Simulation summary

Na₂CuCl₃ [P3̄m1], at 12 GPa by WC -> mean atomic volume 16.1 Å^3/atom
SnSiGe₂ [R3m] by PBEsol -> mean atomic volume 24.8 Å^3/atom
Ag₂Al₃ [P3̄m1], -3% uniaxial strain along [0001] by PET-OMat-S (machine-learned potential) -> mean atomic volume 18.1 Å^3/atom
TaNbC₂ [R3̄m] by PBE -> mean atomic volume 11.2 Å^3/atom
Co₃Cu₂ [C2/m], +0.8% biaxial strain in the (100) plane by PBEsol -> mean atomic volume 10.9 Å^3/atom
fluorite-type SiO₂ [Fm3̄m] by PBE+D3 -> mean atomic volume 8.1 Å^3/atom [observed: SiO2 (P3121): volume 12.56 Å³/atom (diffraction)]
ZrVC₂ [R3̄m] by PBE -> mean atomic volume 10.9 Å^3/atom
NiPt [Pm3̄m] by PET-OMat-S (machine-learned potential) -> mean atomic volume 13.3 Å^3/atom